DFT results

MACE-MPA-0 (machine-learned potential) run on IrCo6 (C2/m) finished: arithmetic mean of the Voigt and Reuss shear moduli = 113.1 GPa, Young's modulus (Voigt–Reuss–Hill average) = 288.7 GPa
r2SCAN+rVV10 run on monoclinic Sb₄SSe₃Te₂ (Cm), free-standing 2D crystal, layer number N = 1 (remark: doubtful) finished: electron effective mass m* = 0.15 m_e
vdW-DF-C09 run on monoclinic MoWSe₂Te₂ (Cm), free-standing 2D crystal, layer count 2 finished: electron affinity = 3.93 eV
r²SCAN run on AlB2-type molybdenum diboride (101̄1), 4.1 Å thick layer finished: average nearest-neighbor distance = 1.842 Å, slab thickness d between the centres of the outermost atoms = 2.582 Å, shortest interatomic distance d_min = 1.657 Å
PBE+D3 run on orthorhombic Al₄P₃As (Amm2), neutral P-site vacancy (site 2 of 2), 32-atom supercell at -1.2% (001) epitaxial strain finished: total spin moment m_s of the cell = 0.999 Bohr magnetons, maximum site-projected spin moment = 0.319 Bohr magnetons
LDA run on monoclinic Zn₅Mg₃Cd₂Te₁₀ (Pm) (remark: doubtful: it includes the strain energy of another functional's geometry) finished: formation energy referenced to the Cm phases of CdZn₄Te₅ and CdMg₄Te₅ = 10.91 meV atom⁻¹
GGA-PBE run on tetragonal ZnSr₂N₂ (I4/mmm), Y on the Sr site, sublattice concentration 1/10 (remark: doubtful: it includes the strain energy of another functional's geometry) finished: substitution energy E_sub = -1.05 eV
MACE-MPA-0 (machine-learned potential) run on rutile hafnia (001), 8.0 Å thick layer finished: surface energy per unit area = 2.04 J m⁻²
GGA-PBE run on trigonal Ti₃CN₂ (P3̄m1), neutral C-site vacancy, 24-atom host supercell, chemical potentials taken from the elemental phases finished: formation energy E_f = 1.05 eV
GGA-PBE run on trigonal AlIn₂As₂Sb (P3m1), Mg on the In site (next to 3 As and 1 Sb), doped with 25% magnesium, biaxially strained by -1.6% in the ordered crystal's own (0001) plane (remark: doubtful) finished: total spin moment m_s of the cell = 0.000 Bohr magnetons, maximum site-projected spin moment = 0.000 Bohr magnetons
HSE06@PBE run on trigonal GaInN₂ (P3m1) finished: calculated largest spacing between adjacent energy levels near the Fermi level = 1.144 eV, calculated highest occupied to lowest unoccupied eigenvalue gap = 1.144 eV; vs measured: In0.5Ga0.5N (alloy, wurtzite, P63mc): band gap = 1.75 eV (film, 295 K, optical absorption)
PET-MAD-S 1.6 (machine-learned potential) run on Ga₂InSb₃Te₉, free-standing 2D crystal (remark: doubtful: the cell and its end members may not have kept one structure) finished: mixing energy relative to isostructural InSbTe₃ and GaSbTe₃ sheets = -0.238 meV atom⁻¹
GGA-PBE run on Ga4AsP3 (P-43m) finished: V/N = 21.5 Å3/atom
GGA-PBEsol run on Hg2In (I4/mmm), (100) surface, 9.2 Å film finished: electron work function = 4.22 eV
GGA-PBEsol run on SnGeSi4 (Cm) finished: a = 13.22 Å, lattice parameter b = 3.996 Å, c = 5.662 Å, mass per unit volume = 3.726 g/cm³, average nearest-neighbor distance = 2.394 Å, conventional unit cell angle β = 115.2 deg
LDA run on trigonal MoTaSSe₃ (P3m1), (0001) biaxial strain, ε_∥ = +1% (remark: doubtful) finished: DOS within ~0.4 eV of E_F = 0.366 states/eV per atom